Simulation summary

compound, symmetry, case, functional, remark, result, expt.
orthorhombic WTiSi2, Imm2, uniaxial [001] strain of -0.5%, DFT (PBE), -, "near-Fermi-level density of states (DOS, window half-width ≈ 0.2 eV) 0.354 states/eV per atom; mean Fermi speed 5.382 10⁵ m/s", -
NbWO4, Cmmm, "-2.4% biaxial strain in the (100) plane, other dimensions held", DFT (LDA), -, "near-Fermi-level density of states (DOS, window half-width ≈ 0.2 eV) 0.439 states/eV per atom; strain energy 32.99 meV per atom; avg. in-plane stress (+ = tension) -20.50 GPa", -
tetragonal CuSn3O4, P4mm, -, r²SCAN+rVV10, -, volume per atom 16.3 Å³ per atom, -
orthorhombic Ag2InGaTe4, Ama2, -, DFT (LDA), -, calculated bandgap 0.00 eV, "AgGa0.5In0.5Te2 (alloy, I-42d): band gap = 1.16 eV (film, 295 K, optical absorption edge)"
trigonal W4SSe7, P3m1, uniaxial [1-100] strain of +1.2%, PBE+D3(BJ), -, volume per atom 19.7 Å³ per atom, -
hexagonal Ba3SrNb2O9, P63/mmc, under 6 GPa, DFT (PBE), -, volume per atom 16.0 Å³ per atom, Ba3SrNb2O9 (P63/mmc) at ambient pressure: volume = 16.33 Å³/atom (diffraction)
Cs2SnPbI6, P4/m, -, HSE06@PBE, -, calculated E_g^dir 1.517 eV, "CsPb0.5Sn0.5I3 (alloy, Pnma): band gap = 1.34 eV (film, optical absorption)"
CdHgZn2S4, P3m1, at 2 GPa, DFT (PBE), -, lowest ω_opt(Γ) (< 0 if imaginary) 23.76 1/cm, -
hexagonal HfSSe, P63mc, -, HSE06@PBE, -, calculated E_g^dir 2.516 eV, -
monoclinic Sn2PbSi, P21/m, -, optB86b-vdW, doubtful: it includes the strain energy of another functional's geometry, formation enthalpy 0.23 eV/atom, -
tetragonal In6NSb5, P-4m2, -, DFT (PBE), -, ρ_calc 5.641 g/cm^3; average nearest-neighbor distance 2.726 angstrom; a-axis length 4.507 angstrom; unit-cell parameter c 19.01 angstrom; average of the 4 shortest interatomic distances from the N site 2.415 angstrom, -
cubic perovskite KCaCl3, -, -, LAK, -, electron effective mass 0.47 mₑ, -
HfZr3Se8, Pmm2, -, DFT (PBE), doubtful: it includes the strain energy of another functional's geometry, formation enthalpy -1.07 eV/atom, -
monoclinic SnSi5Ge6, C2, biaxially strained by -2% in the (010) plane, DFT (PBE), -, electron effective mass 0.27 mₑ, -
monoclinic SnGe6Si, Cm, biaxially strained by -1.5% in the (001) plane, DFT (PBEsol), -, "near-Fermi-level density of states (DOS, window half-width ≈ 0.2 eV) 0.046 states/eV per atom; strain energy 4.695 meV per atom; avg. in-plane stress (+ = tension) -2.081 GPa", -
trigonal HfTiO4, P-3m1, -, DFT (PBE), -, calculated E_g^dir 3.450 eV, -
monoclinic Ga2Al2N3P, Cm, uniaxial [010] strain of +2.4%, revPBE, doubtful: the gap is so narrow that the bands may be crossed or inverted, calculated E_g^dir 0.088 eV, -
orthorhombic MgZn3O4, Pmm2, -, rigid-ion Morse (force field), -, volume per atom 11.8 Å³ per atom, -
tetragonal HfVO4, P-421m, biaxially strained by +1% in the (001) plane, DFT (PBEsol), -, volume per atom 11.3 Å³ per atom, -
GeSSe, -, "ultrathin sheet, -1.5% in-plane biaxial strain", DFT (PBE), doubtful, electron affinity (EA) 5.82 eV, -
GeSn3O4, Pmm2, at 4.5 GPa, PBE+D3(BJ), -, volume per atom 15.2 Å³ per atom, -
tetragonal Hf2SiN4, I-42d, -, hybrid DFT (HSE06), -, calculated bandgap 2.66 eV, -
tetragonal KNbO3, P4mm, uniaxial [100] strain of +1%, DFT (PBE), -, calculated E_g^dir 2.284 eV, -
trigonal Pb4SiC3, P3m1, -, rev-vdW-DF2, -, "near-Fermi-level density of states (DOS, window half-width ≈ 0.2 eV) 0.312 states/eV per atom", -
hexagonal BaZnCO3F2, P63/m, biaxially strained by +3% in the (10-10) plane, DFT (PBEsol), -, volume per atom 12.9 Å³ per atom, unstrained BaZnCO3F2 (P63/m): volume = 12.56 Å³/atom (diffraction)
monoclinic BaPbSn2S4, C2/m, biaxially strained by +1% in the (010) plane, DFT (PBEsol), -, calculated bandgap 0.81 eV, -
rhombohedral Rb4HgNi3F12, R-3m, -, PBE+U, -, formation enthalpy -2.54 eV/atom, -
KNaCo4Se4, C2/m, -, DFT (PBEsol), doubtful: it includes the strain energy of another functional's geometry, formation enthalpy -0.43 eV/atom, -
CuBr-IV, P4/nmm, +1.5% biaxial strain in the (001) plane, r²SCAN+D3(BJ), -, volume per atom 21.4 Å³ per atom, unstrained CuBr (F-43m): volume = 23.09 Å³/atom (diffraction)
monoclinic Al2SiGeO7, Cm, -, DFT (PBEsol), -, lowest ω_opt(Γ) (< 0 if imaginary) -45.62 1/cm, -
InAlN2, P3m1, -, PBE0@PBE, -, calculated E_g^dir 1.859 eV, "Al0.5In0.5N (alloy, wurtzite, P63mc): optical gap = 2.56 eV (film, sputtered on sapphire, degenerate n-type 10^20-10^21 cm-3, Burstein-Moss shifted)"
trigonal Hf3S3Te2Se, P31m, uniaxial [11-20] strain of -2%, rev-vdW-DF2, doubtful, "near-Fermi-level density of states (DOS, window half-width ≈ 0.2 eV) 0.127 states/eV per atom", -